| formula | space group | case | expt. | theory | remark | result |
|---|---|---|---|---|---|---|
| Cd4SSe2Te | Cm | -3% uniaxial strain along [010], other dimensions held | - | PET-MAD-S 1.6 (machine-learned potential) | - | strain-induced change in total energy 6.099 meV/atom; applied uniaxial stress (σ > 0 for tension) -2.247 GPa |
| HfZrCrN3 | P3m1 | -0.75% uniaxial strain along [1-100] | - | r2SCAN | - | calculated band gap 0.0 eV |
| CoCu | Pmmn | - | - | TPSS | - | electronic density of states near the Fermi level (within about 0.2 eV) 0.856 states/eV per atom; spin polarization near E_F -60.58 %; highest spin moment of any atom 1.524 μ_B |
| titanium nitride iodide | - | 2D form, uniaxially strained by +4% along a shortest lattice vector | - | PBEsol | - | unit-cell parameter a 3.633 angstrom; unit cell dimension b 3.894 angstrom; avg. NN distance r_NN 2.268 angstrom; thickness between the outermost atoms 5.684 angstrom; minimum first-shell distance around N 1.988 angstrom; longest N–X distance (X = first-shell neighbor) 2.049 angstrom |
| alpha-tungsten monoboride | - | -3% [001] uniaxial strain | unstrained WB (I41/amd): band gap 0 eV (a metal, no gap) | PBEsol | - | calculated band gap 0.0 eV |
| Ti₃VNi₂Al₆ | P2/m | - | - | LDA | - | electronic density of states near the Fermi level (within about 0.4 eV) 0.672 states/eV per atom |
| Sr₂TiSnO₆ | Pmm2 | - | - | r2SCAN | - | calculated band gap 2.7 eV |
| AlGaHfMoO₈ | Cm | -1.2% biaxial strain parallel to (010) | - | vdW-DF-C09 | doubtful | m_h* (harmonic average over directions) 6.957 m_0 |
| PdFe₂ | Immm | - | - | EAM (force field) | doubtful: it relaxed to a cell whose proportions differ from the given one's by over 8%; without LO-TO splitting | maximum zone-center phonon frequency (no LO-TO splitting) 262 cm^-1 |
| BaNi₂GeAs | C2/m | -2% [010] uniaxial strain | - | SevenNet-0 (machine-learned potential) | - | strain-induced change in total energy 1.600 meV/atom; applied uniaxial stress (σ > 0 for tension) -1.199 GPa |
| HgZnSSe | Pmm2 | - | - | Stillinger-Weber (force field) | without LO-TO splitting | maximum zone-center phonon frequency (no LO-TO splitting) 424 cm^-1 |
| VPt₃ | Pm3̄m | - | VPt3 (I4/mmm): formation enthalpy -110 kJ/mol (direct synthesis calorimetry at 1473 K) | PBE | - | ΔE_f -0.4 eV per atom |
| zinc metal | I4̄3d | - | Zn (P63/mmc): volume 15.21 Å³/atom (diffraction) | PBEsol | - | volume 15 A^3/atom |
| InAl₂SbAs₂ | Imm2 | - | - | mBJ | doubtful | m_h* (harmonic average over directions) 0.208 m_0 |
| TaNbMo₂P₄ | Imm2 | +1.6% biaxial strain in (100), no Poisson relaxation | - | PBE | - | avg. NN distance r_NN 2.511 angstrom; minimum first-shell distance around Mo 2.494 angstrom; longest Mo–X distance (X = first-shell neighbor) 2.505 angstrom |
| ordered Cd₀.₅Zn₀.₅Te | P3m1 | - | - | HSE06@PBE | - | calculated direct gap E_g,dir 1.585 eV |